First-principles data

1. Mn3GaN [Pm-3m], In atom occupying a Ga lattice site (In_{Ga}), on 1 of 7 sublattice sites: GGA-PBEsol density of states within about 0.4 eV of the Fermi energy 0.786 states/eV per atom, spin polarization around the Fermi energy -14.90 %, net μ_spin per cell 20.3 Bohr magnetons, maximum local spin moment 0.980 Bohr magnetons
2. Au2SnBi [Pmmn]: GGA-PBEsol density of states within about 0.2 eV of the Fermi energy 0.406 states/eV per atom
3. LiO2Cl, S atom occupying a Cl lattice site (S_{Cl}) in a sheet, on 1 of 8 sublattice sites: HSE (remark: doubtful: two programs disagree under PBEsol) maximum local spin moment 0.361 Bohr magnetons
4. Ru4Ir [R-3m], neutral Ir vacancy (V_{Ir}), 35-site supercell, μ_Ru at the Ru-rich limit: MACE-MPA-0 (machine-learned potential) formation enthalpy 2.80 eV
5. Mo3Pd13 [Amm2], neutral Mo vacancy (next to 1 Mo and 11 Pd), 32-atom cell: HISS density of states within about 0.4 eV of the Fermi energy 0.539 states/eV per atom
6. ordered Hf2.5Ti2.5Ge3 [Amm2]: r²SCAN+SOC density of states within about 0.4 eV of the Fermi energy 0.559 states/eV per atom
7. B5PAs3Sb [R3m]: r²SCAN cell parameter a 3.419 Å, c 41.92 Å, crystal density 5.066 g cm⁻³, nearest-neighbor distance averaged over all atoms 2.054 Å, shortest interatomic contact 1.955 Å
8. zircon-type ZrSiO4, Mg atom occupying a Si lattice site (Mg_{Si}), on 1 of 6 sublattice sites: WC computed maximum bandgap in the neighbourhood of the Fermi energy 4.032 eV, computed HOMO-LUMO gap 0.000 eV [lab value: undoped ZrSiO4 (body-centred tetragonal, I41/amd): band gap 6.5 eV (approximate)]
9. RuSe2 [C2/m]: HSE06+D3 computed direct band gap 0.813 eV
10. NaInGe2O6 [C2/c], N atom occupying an O lattice site (N_{O}) (2-fold site), on 1 of 24 sublattice sites: r²SCAN energy of substitution 4.66 eV
11. YRhBC [P4/nmm], neutral Rh vacancy, 32-atom cell: GGA-PBEsol density of states within about 0.4 eV of the Fermi energy 0.375 states/eV per atom
12. ZrGe3, (001) film, about 10 Å thick: r²SCAN electron work function 4.33 eV
13. MgC2 [P4_2/mnm], (110) slab, film thickness 11.1 Å: HSE conduction band minimum below the vacuum level 3.41 eV
14. rock-salt CdS [Fm-3m]: rev-vdW-DF2 mean atomic volume 20.4 Å^3/atom [lab value: CdS (F-43m): volume 24.81 Å³/atom (diffraction)]
15. Ba3Mn2WO9 [P-3m1], neutral O vacancy (next to 1 Mn and 1 W), 30-atom cell, from the pure elements: HSE (remark: doubtful: it includes the strain energy of another functional's geometry) formation enthalpy 4.25 eV
16. BaZnIn3 [I4mm]: HSE computed E_g 0.00 eV
17. BaMgTe2O7 [Ama2], La atom occupying a Ba lattice site (La_{Ba}), on 1 of 4 sublattice sites: GGA-PBEsol (remark: doubtful: this method may have relaxed the cell to another structure than the given one) computed maximum bandgap in the neighbourhood of the Fermi energy 1.973 eV
18. Hf2Ti2SnS10 [C2/m]: r²SCAN+D3(BJ) formation enthalpy -1.48 eV/atom
19. PtSe4 [P2_1/c], freestanding sheet, 2-layer-thick film: r²SCAN+D3(BJ) density of states within about 0.2 eV of the Fermi energy 0.294 states/eV per atom
20. graţianite (MnBi2S4), neutral antisite S on the Mn sublattice (S_{Mn}) (site 1 of 2), 28-site supercell: r²SCAN (remark: not the ground state) average displacement of first-nearest-neighbor atoms away from the defect site 0.206 Å, largest displacement of a host atom 0.919 Å
21. TiNb2Ge [Cmcm]: GGA-PBEsol density of states within about 0.4 eV of the Fermi energy 0.818 states/eV per atom, max. Γ phonon freq. (computed cell) 264.3 cm-1, mixing energy relative to Ti3Ge and Nb3Ge in the Cmcm structure 47.69 meV/atom
22. RhCu5 [R32], (10-10) surface, 7.6 Å film: r²SCAN nearest-neighbor distance averaged over all atoms 2.465 Å, separation of the film's two opposite outermost atomic planes 6.431 Å, shortest interatomic contact 2.426 Å
23. L1₂-ordered Pt3Ag, Sr atom occupying an Ag lattice site (Sr_{Ag}), on 1 of 8 sublattice sites: HSEsol density of states within about 0.4 eV of the Fermi energy 0.651 states/eV per atom
24. TaCoSi [Pnma]: optB88-vdW density of states within about 0.4 eV of the Fermi energy 0.463 states/eV per atom
25. LaPd2Au [Pmma]: r²SCAN+SOC (remark: doubtful: it includes the strain energy of another functional's geometry) formation enthalpy -0.80 eV/atom
26. BaAg2SiSTe3 [P1]: HSE computed maximum bandgap in the neighbourhood of the Fermi energy 1.175 eV, computed HOMO-LUMO gap 1.175 eV
27. TiWP2 [P-3m1], (10-10) surface, 11.0 Å film: HSE electron work function 4.62 eV
28. In3AlP2SbAs [Cm]: GW (G₀W₀@PBE) computed E_g 0.61 eV
29. YRh2Sn [I4/mmm]: HSE density of states within about 0.2 eV of the Fermi energy 0.263 states/eV per atom, Fermi-surface average of v_F 7.774 10⁵ m/s
30. Mg6SSe5 [C2/m]: r²SCAN formation enthalpy -1.49 eV/atom
31. YMoO3 [Pnma], (001) surface, 10.4 Å film: HSE (remark: not the ground state; doubtful: two programs disagree under PBEsol) maximum local spin moment 1.908 Bohr magnetons
32. TiNiGeSi [Pmn21]: LDA (remark: doubtful: it includes the strain energy of another functional's geometry) formation enthalpy -0.49 eV/atom